Calculated properties

PBEsol run on B₃As₂Sb (space group I4̄m2), external pressure of 10 GPa finished: computed VBM–CBM gap = 0.66 eV
MS1 run on Sc3O (space group R-3c) (remark: doubtful: it includes the strain energy of another functional's geometry) finished: formation energy = -1.49 eV atom⁻¹
rev-vdW-DF2 run on IrAsTe (space group P2₁3) finished: formation energy = -0.32 eV atom⁻¹
PBEsol run on BaCu3 (space group R-3m) finished: formation energy = -0.01 eV atom⁻¹
r²SCAN run on LaAuGa3 (space group I4mm), on the lattice of LaNiGa3 finished: mean nearest-neighbour distance = 2.613 Å, avg. NN distance at the Au site (5 neighbors) = 2.487 Å
optB88-vdW run on ordered YIn₀.₅Ga₀.₅ (space group Amm2) finished: average DOS within approximately ±0.2 eV of the Fermi level = 0.863 states/eV per atom
PET-MAD-S 1.6 (machine-learned potential) run on Li₂InAsS₄ (space group I4̄2m) finished: formation energy = -0.74 eV atom⁻¹
PBEsol run on WCo₅ (space group P6̄2m) finished: computed VBM–CBM gap = 0.00 eV
r²SCAN run on FeIr₅ (space group Cmmm), uniaxial strain ∥ [100]: +1.2% finished: d_max from Fe to its first coordination shell = 2.727 Å, mean transverse strain ε_trans = -0.362 %
PBEsol run on ZrNbF6 (space group Fm-3m) finished: Voigt–Reuss–Hill shear modulus = 28.10 GPa, VRH-averaged elastic modulus E = 77.21 GPa, C11 = 265.6 GPa, C12 = 20.32 GPa, C44 = 3.19 GPa, ν (Hill average) = 0.374
PBEsol run on Ge3HfO8 (space group Cmmm) finished: computed smallest direct gap = 1.837 eV
LDA (VWN) run on TiMoSi₃C₅ (space group P3m1) finished: computed VBM–CBM gap = 0.00 eV
PBEsol run on Mg5Se2Te3 (space group I-4m2), +1.6% uniaxial strain along [001] finished: lowest ω_opt(Γ) (< 0 if imaginary) = 37.32 1/cm, ⟨ε∞⟩ = 5.357, polarization-averaged long-wavelength refractive index = 2.315, birefringence (ne − no) = 0.009
PET-OMat-S (machine-learned potential) run on Y2VAu3 (space group R-3m) finished: C44 = 25.15 GPa, ν (Hill average) = 0.348, longitudinal wave speed cL in a polycrystal = 3.346 km s⁻¹, transverse elastic wave velocity in the polycrystal = 1.615 km s⁻¹, θD from the mean sound velocity = 196.6 K
PET-MAD-S 1.6 (machine-learned potential) run on Cu₃NbS₃Se (space group R3m) finished: average volume per atom = 21.2 A^3/atom
r²SCAN run on CuAl₇ (space group Pmmm), in the unit cell of AgAl₇ finished: electron-phonon coupling constant λ = 0.522, electron mean free path at room temperature = 13.50 nm
r²SCAN run on indium orthotantalate (space group P2₁/c) finished: average volume per atom = 12.1 A^3/atom; vs lab value: InTaO4 (P2/c): volume 11.98 Å³/atom (diffraction)
LC-ωPBE run on Ga₂Te₂Se (space group I4₁md) finished: computed VBM–CBM gap = 6.15 eV; vs lab value: Ga2Te2Se (defect zincblende with ordered vacancy planes, F-43m): band gap 1.22 eV (optical transmission and reflectance)
PET-OMAD-S+D3(BJ) (machine-learned potential) run on W₃MoS₇O (space group Pm) finished: B0 = 82 GPa
r²SCAN run on VNi₂Si₂ (space group I4/mmm) finished: D_calc = 6.085 g/cm3, mean nearest-neighbour distance = 2.332 Å, a = 3.466 Å, lattice parameter c = 10.20 Å, avg. NN distance at the V site (16 neighbors) = 2.891 Å
B3LYP+SOC run on Cd₆ZnS₇ (space group R3m) finished: computed VBM–CBM gap = 2.40 eV
PBEsol run on Na4ZnAsP (space group R3m) finished: average electron effective mass = 0.18 m_0
vdW-DF3-opt2 run on TiIrRhIn (space group I4̄m2) finished: average DOS within approximately ±0.2 eV of the Fermi level = 0.312 states/eV per atom, mean Fermi velocity ⟨vF⟩ = 6.151 10⁵ m/s
PBEsol run on Mg6Se2TeS3 (space group P1) finished: θD from the mean sound velocity = 266.3 K